First-principles data

- Ga$_{2}$In$_{4}$As$_{3}$Sb$_{3}$ (Amm2), pressure: 4.5 GPa: PBE+D4 volume 22.5 Å³/atom
- SnNi$_{2}$ (P6$_{3}$/mmc): PET-OMat-S (machine-learned potential) volume 14.0 Å³/atom
- wurtzite GaP (P63mc): PET-OMAD-S (machine-learned potential) volume 20.1 Å³/atom; vs experimental value: GaP (F-43m): volume 20.24 Å³/atom (diffraction)
- MnTe (I$\bar{4}$m2): PBE volume 30.5 Å³/atom; vs experimental value: MnTe (P63/mmc): volume 26.62 Å³/atom (diffraction)